First-principles data

O_i in Zr6Au2O in I4/mmm was studied in r2SCAN, where its single-atom oxygen binding energy in the host equals 5.33 eV, its effective volume of one added oxygen atom equals -0.5 Å^3 and its change in total magnetization of the cell upon insertion of one O atom equals 0.00 μB.

Within HSE06, sodium monosulfide in Pnma is found to have a calculated band gap of 3.23 eV.

Within r2SCAN, the (10-11) facet of sederholmite (nickel monoselenide) is found to have a surface energy of 0.70 J/m^2.

The (001) surface of YCo2B2 in I4/mmm (another cut, no spin) was studied in r²SCAN+rVV10, where its workfunction equals 2.39 eV.

zinc tellurite in R-3 was studied in r²SCAN+D4, where its total magnetic moment per atom equals 0.00 μ_B/atom.

Within r²SCAN+rVV10, Li3LuI6 in C2 is found to have a formation enthalpy of -1.42 eV/atom.

WS2, doped with 10^19 cm⁻³ Ta, grown at 900 °C with anion share 0 was studied in VASP (PBEsol with hybrid band edges) (remark: an upper limit), where its base-10 logarithm of the compensating charge per cubic centimeter equals 12.

Within r²SCAN+rVV10, L12 scandium trialuminide in Pm-3m is found to have a total magnetic moment per atom of 0.00 μ_B/atom.

Within vdW-DF-cx, ilmenite-type TiSnO3 in R-3 is found to have a density ρ of 4.69 g cm⁻³ and an E_hull (compound itself excluded from the hull) of 10 meV atom⁻¹.

LiAc2Ru in Fm-3m was studied in r2SCAN, where its cell volume per atom equals 27.1 Å³ per atom.

LaIr2Al2 in P4/nmm was studied in PBE, where its density ρ equals 10.02 g cm⁻³, its E_hull (compound itself excluded from the hull) equals -13 meV atom⁻¹, its atomisation energy per atom equals 6.03 eV/atom and its D(E_F) equals 0.45 per eV per atom.

Cs6AcSc(AsO4)4 in C2/m was studied in r2SCAN, where its cell volume per atom equals 19.2 Å³ per atom.

Within PBE, NaBaPt in F-43m is found to have a density ρ of 5.96 g cm⁻³, an E_hull (compound itself excluded from the hull) of 161 meV atom⁻¹, an atomisation energy per atom of 3.21 eV/atom and a D(E_F) of 1.14 per eV per atom.

a 4H-B4AsP3 drift region 20 µm thick with a doping level of 7 × 10¹⁵ cm⁻³ was studied in VASP (PBE), where its breakdown voltage V_B equals 523 V, its critical electric field equals 1.16 MV/cm and its electric field for an electron ionisation coefficient of 10⁴ cm⁻¹ equals 1.38 MV/cm.

The (103) surface of BiTh2N2 in I4/mmm was studied in r²SCAN+rVV10, where its workfunction equals 3.29 eV.

Within r2SCAN, YInO2 in R-3m is found to have a formation enthalpy of -2.60 eV/atom.

Pt2BeB2 in I4/mmm was studied in PBE, where its cell volume per atom equals 10.9 Å³ per atom.

ordered Rb0.25K0.75S in P-3m1 was studied in r²SCAN+rVV10, where its total magnetic moment per atom equals 0.00 μ_B/atom.

BaRu2B2 in Fddd was studied in r2SCAN, where its total magnetic moment per atom equals 0.00 μ_B/atom.

CaCuSb in P4/nmm was studied in r2SCAN, where its formation enthalpy equals -0.73 eV/atom.

Within r²SCAN+rVV10, Hf9Pb4C6 in R-3m is found to have a total magnetic moment per atom of 0.00 μ_B/atom.

Within r2SCAN, LaAgO2 in R-3m is found to have a stabilisation energy of the self-trapped hole relative to the delocalised hole of 0.35 eV and a hole polaron level depth (ε_pol − E_VBM) of 1.03 eV.

Within HSE06, Ca2ZnN2 in I4/mmm is found to have a calculated E_g^dir of 1.97 eV. When it is measured, the smallest direct gap is 1.9 eV (crystalline Ca2ZnN2, powder).

calcium silicon nitride in Pna2_1 was studied in r2SCAN, where its density ρ equals 3.22 g cm⁻³ and its atomisation energy per atom equals 5.51 eV/atom.

AsH3 bound to a mixed Si–Ge dimer on the silicon (100) surface at an applied strain of −2% was studied in PySCF (PBE-D3), where its BE of the undissociated molecule equals 0.785 eV, its H-shift barrier equals 0.371 eV, its adsorption energy E_ads of the dissociated molecule (positive if exothermic) equals 2.27 eV and its energy released on dissociation equals 1.49 eV.

Within r2SCAN, La2TbAl6 in C2/m is found to have a formation enthalpy of -0.51 eV/atom.

RbI2 in P4/mmm was studied in r²SCAN+rVV10, where its total magnetic moment per atom equals 0.00 μ_B/atom.

SmPdAu2 in Pmmn was studied in r2SCAN, where its density ρ equals 13.86 g cm⁻³, its E_hull (compound itself excluded from the hull) equals 11 meV atom⁻¹ and its D(E_F) equals 0.32 per eV per atom.

Within r²SCAN+rVV10, KH4F5 in I4_1/a is found to have a cell volume per atom of 11.9 Å³ per atom.

Within r²SCAN+U, Sr2NiO4 in I4/mmm is found to have a cell volume per atom of 12.9 Å³ per atom.

Within r²SCAN+U, Ba2YFeO6 in Fm-3m is found to have a density ρ of 6.21 g cm⁻³.

Within r²SCAN+rVV10, γ''-NbNi3 is found to have a density ρ of 9.35 g cm⁻³, an E_hull (compound itself excluded from the hull) of 8 meV atom⁻¹, an atomisation energy per atom of 5.65 eV/atom and a D(E_F) of 0.38 per eV per atom.